Calculated properties

* BaAl2O4 in P6322: PBEsol calculated largest gap near E_F 3.903 eV, calculated ε(lowest unoccupied) − ε(highest occupied) 3.903 eV [experiment: BaAl2O4 (P63): band gap 5.8 eV (approximate)]
* Hf2SSe3 in #10: r2SCAN+D3(BJ)-ATM calculated largest gap near E_F 0.862 eV, calculated ε(lowest unoccupied) − ε(highest occupied) 0.862 eV [experiment: Hf2SSe3 (alloy, P-3m1): band gap 1.35 eV (300 K, optical absorption edge)]